| Compound | Symmetry | System | Method | Remark | Theoretical band gap [eV] | measured |
|---|---|---|---|---|---|---|
| Sn2Cr3Se8 | C2/m | - | DFT-PBEsol | - | 0.0 | - |
| CoPtPd2Si5 | P3m1 | uniaxially strained by -3% along [0001] | r2SCAN+SOC | - | 0.0 | - |
| PbSe | R3m | - | WC | - | 1.3 | PbSe (Fm-3m): band gap 0.27 eV (powder, diffuse reflectance) |
| InBiV2O8 | I-4 | - | M06-SX | - | 3.3 | - |
| AgC2N3 | Pnma | +2.4% biaxial strain in the (100) plane | hybrid DFT (HSE06) | - | 4.9 | - |
| Ag5Al6 | Immm | - | hybrid DFT (HSE06) | - | 0.0 | - |
| RuCo3GeSi3 | R3 | -2% biaxial strain parallel to (0001) | AM05 | - | 0.0 | - |
| Na3VTe4 | R3m | under 3 GPa | BEEF-vdW | doubtful: so small a gap may close between the k-points | 0.0 | - |
| Cd3SnSe2Te2 | P4mm | with the lattice vectors of Pb3SnSe2Te2 | DFT-PBEsol | doubtful: a control may not isolate what it is meant to, or may not be quite as described | 0.0 | - |
| NbIr2Cu3Al2 | P3m1 | - | hybrid DFT (HSE06) | - | 0.0 | - |
| Ag5Cu3 | P2/m | - | HSE03 | - | 0.0 | - |
| CrAsS4 | C2/m | initial structure: C2/m, variant 1 | DFT (r2SCAN) | - | 0.6 | - |
| FeTi2Si2 | P4/mbm | with the lattice vectors of FeTi2Ge2 | DFT-PBEsol | - | 0.0 | - |
| Ti4InN2S | P-6m2 | -2.4% biaxial strain in the (11-20) plane | HSEsol | - | 0.0 | - |
| Sr2AuP | R3m | with the lattice vectors of Ba2AuP | hybrid DFT (HSE06) | - | 1.4 | - |
| MgCuSSe | R3m | - | vdW-DF-cx | - | 0.0 | - |